Calculated properties

- L12 VRh₃, biaxially strained by +1.6% in the (001) plane: DFT (LDA) calculated VBM–CBM gap 0.00 eV
- Co2 Ir1 Ni8 [C2/m]: PET-OMat-S (machine-learned potential) volume 11.2 Å3/atom
- P4 Si3 [P4̄3m], at the lattice parameters of Si₃As₄: DFT-PBEsol (remark: doubtful) reciprocal of the direction-averaged inverse hole effective mass 0.406 m0
- Al3 Co3 Nb2 [P4mm], [110] axis strained uniaxially by +1.5%: DFT (r2SCAN) calculated VBM–CBM gap 0.00 eV
- K2PtCl6 [P4/mnc]: DFT-PBEsol volume 25.5 Å3/atom [measured: K2PtCl6 (Fm-3m): volume 25.18 Å³/atom (98 K, diffraction)]
- C₁₂H₄N₄S₃ [Pna2₁], P = 4.5 GPa: DFT (LDA) calculated lowest direct bandgap 1.102 eV
- dicopper oxide [Fm3̄m]: AM05 (remark: doubtful: the cell is unstable against strain in DFT) C11 178.0 GPa, C12 119.1 GPa, C44 -24.45 GPa
- Ca5 Cd4 Pd1 [P4/mmm]: PET-OMAD-S (machine-learned potential) C44 26.06 GPa, Poisson's ratio (Hill) 0.288, speed of sound (longitudinal, polycrystalline) 3.659 km/s, polycrystalline shear wave velocity 1.996 km/s, Debye temperature ΘD from the average sound velocity 225.4 K
- Cr4 S8 Sn1 [F4̄3m], parallel spins: r2SCAN-L volume 19.9 Å3/atom
- HfNi3Si4 [Pm]: DFT-PBEsol near-Fermi-level density of states (DOS, window half-width ≈ 0.2 eV) 0.392 states/eV per atom
- Mg2In6N [Fm-3m]: WC (remark: doubtful: it includes the strain energy of another functional's geometry) formation energy from the elements 0.16 eV per atom
- Au1 Bi4 Cu1 In2 [P3m1]: PET-OMat-S (machine-learned potential) volume 28.5 Å3/atom